Calculated properties

We ran PBE+U on Gd3Pt7B2 [R-3m] and found that its formation energy is -0.89 eV/atom. We ran PBE on a 2D sheet of zinc oxide and found that its electron affinity is 3.61 eV. When Re2MoO9 [I4/mmm, tetragonal] (ordered I4/mmm structure with 56% unlike-atom pairs) is calculated with LDA, the computed band gap is 0.00 eV. We ran PBE on GeSiC2 [P3m1, trigonal] and found that its hole mass (harmonic mean over directions) is 0.561 m_e. When Cs2PbCdBr6 [P4/mmm] is calculated with r2SCAN, the hole mass (harmonic mean over directions) is 0.229 m_e. We ran rev-vdW-DF2 on WMo3Te8 [Pmm2] (remark: doubtful) and found that its mean electron effective mass is 0.48 m_e. We ran SevenNet-l3i5 (machine-learned potential) on Pt5NiGe2Si2 [Cm, monoclinic] and found that its formation energy is -0.54 eV/atom. When cubic barium zirconate [Pm-3m, cubic] (under biaxial strain of +1.6% in the (110) plane) is calculated with PBE, the volume is 15.5 Å³/atom. Experimentally, unstrained BaZrO3 (Pm-3m) has a volume of 14.73 Å³/atom (diffraction). When NaLiCu2Se2 [P4mm, tetragonal] (uniaxial strain ε = -1.5% along [001]) is calculated with PW91, the volume is 18.1 Å³/atom. When Al4PAs3 [Amm2, orthorhombic] is calculated with PBEsol (remark: without LO-TO splitting), the highest zone-center phonon frequency is 400 cm-1. When cubic indium nitride is calculated with GFN1-xTB (tight binding), the shear modulus (Hill average) is 30.69 GPa, the Young's modulus (Hill average) is 81.34 GPa, the energy relative to the wurtzite structure is -9.43 meV/atom, the Poisson's ratio (Hill average) is 0.325, the Vickers hardness (empirical estimate) is 4.634 GPa and the longitudinal speed of sound in a polycrystal is 4.392 km/s. Experimentally, InN (wurtzite, P63mc) has a Knoop hardness of 1140 kgf/mm². We ran PBE+D3 on CdZn3S2Te2 [Cmm2, orthorhombic] (under biaxial strain of -1% in the (010) plane) and found that its energy relative to the unstrained cell is 1.456 meV/atom and its mean in-plane stress, positive in tension is -0.888 GPa. We ran PBE on TiSn3S7Te [R3m] (-1.5% biaxial strain in the (0001) plane) and found that its volume is 24.3 Å³/atom. We ran PBE on Al2PAs [R-3m, rhombohedral] (under biaxial strain of +2% in the (0001) plane) and found that its density of states within about 0.2 eV of the Fermi level is 0.385 states/eV per atom, its mean Fermi velocity is 6.635 10⁵ m/s, its energy relative to the unstrained cell is 6.264 meV/atom and its mean in-plane stress, positive in tension is 2.704 GPa. We ran SCAN on TaWSe4 [P-6m2, hexagonal] (lattice parameters set to TaWS4 values) and found that its density of states within about 0.2 eV of the Fermi level is 0.442 states/eV per atom. When CrCuTe2 [P4/mmm, tetragonal] is calculated with PET-OMat-S (machine-learned potential), the volume is 22.1 Å³/atom. We ran PBEsol on In3GaO6 [R32, rhombohedral] (under biaxial strain of +1.5% in the (10-10) plane) and found that its energy relative to the unstrained cell is 3.933 meV/atom and its mean in-plane stress, positive in tension is 3.755 GPa. When indium(III) oxide [Pbcn, orthorhombic] is calculated with PBE (remark: doubtful: it includes the strain energy of another functional's geometry), the formation energy is -1.53 eV/atom. As measured, In2O3 (bixbyite, Ia-3) has a formation enthalpy of -926 kJ/mol. When VNi2 [I4/mmm, tetragonal] is calculated with rSCAN (remark: doubtful: it includes the strain energy of another functional's geometry), the formation energy is -0.19 eV/atom. We ran PBE on indium monosulfide [Fm-3m, cubic] and found that its bulk modulus is 58 GPa. We ran PBEsol on Cu2ZnHfS4 [I-4, tetragonal] (uniaxial strain ε = -1% along [110]) and found that its lattice constant c is 10.88 Å, its density is 5.400 g/cm³, its mean distance to the nearest neighbour is 2.299 Å, its shortest distance from Cu to its first shell of neighbours is 2.279 Å, its longest distance from Cu to its first shell of neighbours is 2.283 Å and its mean transverse strain is 0.372 %. We ran MACE-MPA-0 (machine-learned potential) on zinc-blende silicon carbide (remark: without LO-TO splitting) and found that its highest zone-center phonon frequency is 745 cm-1. When it is measured, the highest zone-centre phonon is 797.5 cm⁻¹ (3C (zinc blende), 292 K, FTIR reflectance). We ran r2SCAN on HfZr3CN3 [R3m, rhombohedral] (uniaxial strain ε = +1% along [1-100]) and found that its lattice constant a is 3.276 Å, its lattice constant c is 31.85 Å, its density is 8.573 g/cm³, its mean distance to the nearest neighbour is 2.277 Å, its shortest distance from C to its first shell of neighbours is 2.292 Å and its longest distance from C to its first shell of neighbours is 2.311 Å. We ran PET-OMat-S (machine-learned potential) on TaNbCo4 [F-43m, cubic] and found that its formation energy is -0.19 eV/atom.